{"compound": "AgCo(SeO4)2", "space_group": "#12", "method": "r2SCAN+U", "remark": "has imaginary modes", "largest imaginary phonon frequency [cm⁻¹]": -36, "ω_max [cm⁻¹]": 918, "highest longitudinal-optic mode frequency at the Brillouin zone centre [cm⁻¹]": 918}
{"compound": "GdAl", "space_group": "#57", "method": "GGA-PBEsol", "spin-resolved plasma frequency (majority channel) [eV]": 1.4, "N(EF) for majority spin [per eV per atom]": 0.33, "e–ph coupling parameter λ_maj of majority-spin electrons": 0.41, "majority-spin transport electron-phonon coupling constant": 0.42, "ħω_p (minority spin) [eV]": 1.7, "N(EF) for minority spin [per eV per atom]": 0.55}
{"compound": "CoTaTe2", "space_group": "#156", "system": "at 600 K", "method": "r2SCAN+rVV10", "median group velocity of heat-carrying phonons along the direction of lowest thermal conductivity [km/s]": 1.4, "τ_median of heat carriers along the axis of smallest κ [ps]": 92}
{"compound": "BaAs2P", "space_group": "#12", "method": "r2SCAN+rVV10", "ω_max [cm⁻¹]": 435, "first moment of the normalized phonon density of states [cm⁻¹]": 167, "θD (from mean phonon frequency) [K]": 321, "maximum phonon gap [cm⁻¹]": 62, "E_ZPE [meV per atom]": 31.1, "cV(298 K) [J g⁻¹ K⁻¹]": 0.292}
{"compound": "La2CuSbS5", "space_group": "#46", "system": "conduction-band electrons", "method": "HSE06 with spin–orbit coupling", "maximum S²σ/τ at room temperature [×10¹⁰ W/(m K² s)]": 13, "maximum S²σ/τ at 600 K [×10¹⁰ W/(m K² s)]": 21, "maximum S²σ/τ at 900 K [×10¹⁰ W/(m K² s)]": 23}
{"compound": "samarium oxysulfide (Sm2O2S)", "space_group": "#164", "system": "at 600 K", "method": "r²SCAN", "phonon frequency below which 50% of the heat is carried for a grain size of 100 nm [cm⁻¹]": 84, "phonon frequency below which 90% of the heat is carried for a grain size of 100 nm [cm⁻¹]": 176}
{"compound": "vanadium pentoxide (V2O5)", "space_group": "#14", "method": "r2SCAN+rVV10 and r2SCAN", "Froehlich coupling parameter of the electron polaron": 2.18, "polaron binding energy E_pol (electron) [meV]": 188, "effective mass of the electron polaron [m0]": 2.5, "average LO phonon energy [meV]": 85}
{"compound": "lanthanum phosphate (LaPO4)", "space_group": "#14", "method": "r²SCAN", "remark": "without LO-TO splitting", "ω_max(Γ) [cm⁻¹]": 1085, "experiment": "highest zone-centre phonon = 1092 cm⁻¹ (powder, 295 K, infrared absorption)"}
{"compound": "Sr2BiNiO6", "space_group": "#87", "method": "r2SCAN+U", "Sr-projected ⟨ωph⟩ [cm⁻¹]": 130, "Bi-projected ⟨ωph⟩ [cm⁻¹]": 160, "Ni-projected ⟨ωph⟩ [cm⁻¹]": 268, "O-projected ⟨ωph⟩ [cm⁻¹]": 360}
{"compound": "β-NaFeO2-type magnesium tin nitride", "method": "r2SCAN with spin–orbit coupling", "undoped Seebeck coefficient at 900 K [μV/K]": -729}
{"compound": "ScGa2MoO6", "space_group": "#15", "system": "at 600 K", "method": "r2SCAN+U", "median mean free path of heat-carrying phonons [nm]": 60, "median vg of heat-carrying phonons [km/s]": 3.4, "κ-weighted median phonon relaxation time [ps]": 15}
{"compound": "SrGa2Se2S2", "space_group": "#66", "system": "at 600 K", "method": "r2SCAN+rVV10", "phonon frequency below which 50% of the heat is carried for a grain size of 100 nm [cm⁻¹]": 50, "phonon frequency below which 90% of the heat is carried for a grain size of 100 nm [cm⁻¹]": 160}
{"compound": "SrMgSn(PO4)2", "space_group": "#2", "system": "at 300 K", "method": "r²SCAN", "a-axis lattice thermal conductivity [W/m-K]": 1.2, "LTC along the b-axis [W/m-K]": 1.4, "c-axis lattice thermal conductivity [W/m-K]": 1.2}
{"compound": "BaAg2SiSe4", "space_group": "#121", "method": "r2SCAN+rVV10", "remark": "has imaginary modes", "largest imaginary phonon frequency [cm⁻¹]": -15, "ω_max [cm⁻¹]": 428, "highest longitudinal-optic mode frequency at the Brillouin zone centre [cm⁻¹]": 428}
{"compound": "yttrium scandate (YScO3)", "space_group": "#74", "system": "conduction-band electrons", "method": "HSE06 with spin–orbit coupling", "300 K Seebeck coefficient when doped to 1e+18 carriers per cubic centimeter [μV/K]": -432, "300 K Seebeck coefficient when doped to 1e+19 carriers per cubic centimeter [μV/K]": -240, "300 K Seebeck coefficient when doped to 1e+20 carriers per cubic centimeter [μV/K]": -84, "300 K Seebeck coefficient when doped to 1e+21 carriers per cubic centimeter [μV/K]": -37}
{"compound": "BaLaAgTeS2", "space_group": "#63", "system": "p-type conduction", "method": "HSE06 with spin–orbit coupling", "300 K Seebeck coefficient when doped to 1e+18 carriers per cubic centimeter [μV/K]": 531, "300 K Seebeck coefficient when doped to 1e+19 carriers per cubic centimeter [μV/K]": 334, "300 K Seebeck coefficient when doped to 1e+20 carriers per cubic centimeter [μV/K]": 143, "300 K Seebeck coefficient when doped to 1e+21 carriers per cubic centimeter [μV/K]": 23}
{"compound": "copper aluminate (CuAl2O4)", "space_group": "#141", "method": "r²SCAN", "remark": "without LO-TO splitting", "ω_max(Γ) [cm⁻¹]": 763}
{"compound": "NbNiB", "space_group": "Cmcm", "method": "r²SCAN", "Nb-projected ⟨ωph⟩ [cm⁻¹]": 217, "Ni-projected ⟨ωph⟩ [cm⁻¹]": 176, "B-projected ⟨ωph⟩ [cm⁻¹]": 606}
{"compound": "Cu3SbS4", "space_group": "Pmn21", "method": "r²SCAN", "remark": "without LO-TO splitting", "ω_max(Γ) [cm⁻¹]": 330, "experiment": "Cu3SbS4 (I-42m): highest zone-centre phonon = 344 cm⁻¹ (film, Raman)"}
{"compound": "BaMnO2Se", "space_group": "#63", "system": "at 600 K", "method": "r²SCAN", "a-axis lattice thermal conductivity [W/m-K]": 2.9, "LTC along the b-axis [W/m-K]": 1.1, "c-axis lattice thermal conductivity [W/m-K]": 8.2}
{"compound": "CuZnGe2O6", "space_group": "#15", "method": "r²SCAN", "remark": "has imaginary modes; without LO-TO splitting", "ω_max(Γ) [cm⁻¹]": 820}
{"compound": "ordered Cu3Ta0.5Nb0.5S4", "space_group": "#115", "method": "r²SCAN", "NLO coefficient d_powder [pm/V]": 6.02, "maximum second-order NLO coefficient d for co-polarized fundamental and SH waves [pm/V]": 8.23, "Miller's delta [pm/V]": 0.049}
{"compound": "La3AgSnS7", "space_group": "P63", "method": "r²SCAN", "αh": 2.05, "polaronic binding energy of a hole [meV]": 65, "polaron effective mass mp* (holes) [m0]": 1.7, "average LO phonon energy [meV]": 31}
{"compound": "La2P3N7", "space_group": "#15", "system": "p-type conduction", "method": "r2SCAN with spin–orbit coupling", "900 K Seebeck coefficient when doped to 1e+18 carriers per cubic centimeter [μV/K]": 803, "900 K Seebeck coefficient when doped to 1e+19 carriers per cubic centimeter [μV/K]": 604, "900 K Seebeck coefficient when doped to 1e+20 carriers per cubic centimeter [μV/K]": 406, "900 K Seebeck coefficient when doped to 1e+21 carriers per cubic centimeter [μV/K]": 207}
{"compound": "CuPdP2O7", "space_group": "#15", "system": "at 300 K", "method": "r²SCAN", "a-axis lattice thermal conductivity of a single 100 nm grain [W/m-K]": 4.2, "lattice thermal conductivity along the b axis within a single 100 nm grain [W/m-K]": 2.7, "intragranular κ_lat along the c axis (grain size 100 nm) [W/m-K]": 3.5}
{"compound": "InSiTe3", "space_group": "#162", "method": "r2SCAN+rVV10", "pressure dependence ∂νi/∂P of the highest-frequency vibration [cm-1/GPa]": 5.9, "−∂ln ν/∂ln V for the topmost phonon mode": 0.28, "lowest mode Grüneisen parameter γi, excluding modes below 50 cm-1": -0.3, "bulk modulus [GPa]": 23}
{"compound": "monoclinic gallium(III) selenide", "method": "r²SCAN", "temperature coefficient of the conduction band edge at room temperature (fixed lattice) [meV/K]": -0.33, "conduction band edge shift due to zero-point motion in a fixed cell [meV]": -41, "CBM renormalization at room temperature without thermal expansion [meV]": -117}
{"compound": "ScRhIrSi2", "space_group": "I-4m2", "method": "PBEsol with spin–orbit coupling", "plasma energy ħω_p [eV]": 4.4, "rms Fermi velocity [×10⁶ m/s]": 0.51, "logarithmic moment ωln of the Eliashberg function [meV]": 20, "coupling-weighted RMS phonon energy [meV]": 27, "λ⟨ω²⟩ [meV²]": 240, "energy below which phonons contribute 50% of the EPC constant λ [meV]": 18}
{"compound": "Sr2Bi2O2S3", "space_group": "#12", "system": "p-type conduction", "method": "HSE06 with spin–orbit coupling", "300 K Seebeck coefficient when doped to 1e+18 carriers per cubic centimeter [μV/K]": 436, "300 K Seebeck coefficient when doped to 1e+19 carriers per cubic centimeter [μV/K]": 243, "300 K Seebeck coefficient when doped to 1e+20 carriers per cubic centimeter [μV/K]": 97, "300 K Seebeck coefficient when doped to 1e+21 carriers per cubic centimeter [μV/K]": 38}
{"compound": "SrTb2S4", "space_group": "Pnma", "method": "r²SCAN", "average self-force constant of Sr [N/m]": 63, "average self-force constant of Tb [N/m]": 138, "average self-force constant of S [N/m]": 101}
{"compound": "Cu2ZrTeSeS", "space_group": "#12", "system": "at 300 K", "method": "r²SCAN", "median mean free path of heat-carrying phonons [nm]": 40, "median vg of heat-carrying phonons [km/s]": 1.9, "κ-weighted median phonon relaxation time [ps]": 20}
{"compound": "Pb2NdAl3O8", "space_group": "#224", "method": "HSE", "high-frequency dielectric constant": 3.46, "optical index n": 1.86, "optical birefringence": 0.000, "R (below Eg)": 0.091, "αel [Å³ per formula unit]": 23.4}